Calculations on bütschliite K2Ca(CO3)2 with vdW-DF2 yield a C33 of 53.5 GPa, a C44 of 13.7 GPa and a C66 of 41.3 GPa. With DFT-r2SCAN, we obtain for seligmannite (PbCuAsS3) (lattice parameters and atomic positions from r2SCAN+rVV10) (remark: of the electrons alone, at long wavelengths) a RI of 2.97 and an optical birefringence of 0.0970. In the lab, RhPb (P6/mmm) shows a volume of 20.61 Å³/atom (diffraction). With DFT-PBE, we obtain for RhPb in P6/mmm a volume of 21.6 Å^3/atom. Experiment gives InTe (I4/mcm) a formation enthalpy of -17.2 kcal/mol (298 K). With DFT-PBE, we obtain for InTe in Fm-3m a heat of formation of -0.29 eV per atom.